With r²SCAN, we obtain for sodium calcium lutetium fluoride (NaCaLuF6) (P3) a bulk modulus B_0 of 92 GPa.

Calculations on the (10-14) facet of iron titanium oxide (Fe4Ti2O9) (P-3) with r²SCAN yield a work function Φ of 5.0 eV.

Calculations on strontium rhodium antimonide (SrRhSb) (Pnma) with r²SCAN yield a mean atomic volume of 24 Å^3/atom.

With r²SCAN, we obtain for B_i in gamma-Ni31Si12 a relaxation volume of one B interstitial of 5.8 Å^3 and a M_tot(host cell + one B atom) − M_tot(host cell) of 0.00 μB.

With r2SCAN+rVV10, we obtain for the (11-1) surface of BiAu3(NO2)4(NO3)16 (P-1) a surface formation energy of 0.2 J/m^2.

With r2SCANh, we obtain for Ag16Cu8P8SeS31 (P1) an E_f of -0.3 eV atom⁻¹.

With r²SCAN, we obtain for Rb2ThSi3O9 (P63/m) a flatness of the equilibrium crystal habit of 1 and a percentage area of the main crystallographic form in the equilibrium habit of 61 %.

With r²SCAN, we obtain for the FeSi-type PtAl (210) surface a work function Φ of 4.6 eV.

With r²SCAN, we obtain for the (013) facet of vanadium gallium carbide (V5GaC2) (Immm) a surface formation energy of 2.6 J/m^2.

Calculations on K3Au3Sb2 (R-3m) with r2SCAN+rVV10 yield a bulk modulus B_0 of 25 GPa.

Calculations on Ni24Ge8N (P4/mmm) (spin-restricted) with r²SCAN yield a mean atomic volume of 11 Å^3/atom.

With DD-RSH-CAM with spin-orbit coupling, we obtain for magnesium cadmium sulfide (Mg4CdS5) (P3m1) a calculated energy band gap of 4.2 eV.

Calculations on tetradymite-type Sb2Te2Se with rev-vdW-DF2 yield a mean atomic volume of 34 Å^3/atom. In the lab, it shows a volume of 30.32 Å³/atom (302 K, diffraction).

With r²SCAN, we obtain for the (100) facet of Sc6Co2Al intermetallic (Immm) (spin-restricted) a work function Φ of 2.9 eV.

With G0W0 with the Bethe-Salpeter equation (from r2SCAN), we obtain for CdGe2O5 (P-1) (remark: estimated for the indirect exciton, with the direct one at 4.10 eV) a calculated E_g^opt (G0W0+BSE) of 3.92 eV.

Calculations on the (201) facet of lithium copper oxide (Li3CuO3) (P42/mnm) with r2SCAN+rVV10 yield a surface formation energy of 1.1 J/m^2.

With r²SCAN, we obtain for Sc3GaC (Pm-3m) a ρ_calc of 4.04 g/cm^3, a decomposition energy (negative if stable) of -154 meV/atom, a cohesion energy of 5.29 eV atom⁻¹ and a total DOS at the Fermi energy of 0.07 per eV per atom.

Calculations on Mg7ReO6(O2)5 (P1) with r²SCAN yield a magnetic moment of 0.0 μ_B/atom.

Calculations on the (100) facet of calcium magnesium fluoride (CaMgF4) (P21/c) with r²SCAN yield an E_vac − E_VBM of 7.9 eV.

Calculations on CaZrGeO5 (P-1) with r2SCAN+rVV10 yield a magnetic moment of 0.0 μ_B/atom.

Calculations on the (100) facet of gold cadmium antimonide (AuCdSb) (F-43m) with r²SCAN yield a work function Φ of 4.5 eV.

With r²SCAN, we obtain for the (331) surface of InAl3P4 (P-43m) (remark: may be polar) a surface formation energy of 1.2 J/m^2.

With HSE, we obtain for Cu2MgGeSe4 (I-42m) a valence-band N_v*K* at the HSE06 level of 1.2, a minimum effective mass of holes over all directions at the HSE06 level of 0.75 mₑ, a HSE06-calculated hole mass m_h along the highest-mass direction of 0.82 mₑ, a HSE06 minimum direct VB1–VB2 splitting near the VBM of 0.02 eV, an assured hole complexity factor calculated with the HSE06 hybrid functional of 1.2 and an assured m*_DOS,h (HSE06) of 0.87 mₑ.

With r²SCAN, we obtain for the (210) surface of Mn (P4132) a work function Φ of 4.1 eV. Measurements on Mn (I-43m) find a work function of 4.1 eV (photoelectric).

Calculations on LaZrSbO6 (P312) with HSE yield a calculated E_g^dir of 5.08 eV.

Calculations on calcium yttrium bismuth selenide (CaYBiSe4) (P2/m) with HSE yield an E_f of -1.5 eV atom⁻¹.

With HSE, we obtain for zinc-blende beryllium sulfide (F-43m) a calculated E_g^dir of 6.80 eV.

With HSE, we obtain for monoclinic potassium hexabromostannate a calculated energy band gap of 2.8 eV.

With r²SCAN, we obtain for the (001) surface of Na4CuTeO6 (P2/c) a surface formation energy of 0.8 J/m^2.

Calculations on LiRu8Si16 (C2/m) (no spin) with r²SCAN yield a calculated energy band gap of 0.0 eV.

Calculations on Co4AlSi3 (R3) with r²SCAN (remark: the magnetic order is undecided) yield a maximum on-site magnetic moment of 0.61 μB, a saturation magnetisation μ_0M_s of 0.00 T, a spin polarization ratio at the Fermi energy (absolute value) of 0.00 % and an energy of the lowest non-ferromagnetic order relative to the ferromagnetic state of -2 meV per magnetic atom.

Calculations on the (110) facet of cadmium antimonide (CdSb2) (I4122) with r2SCAN+rVV10 yield a surface formation energy of 0.5 J/m^2.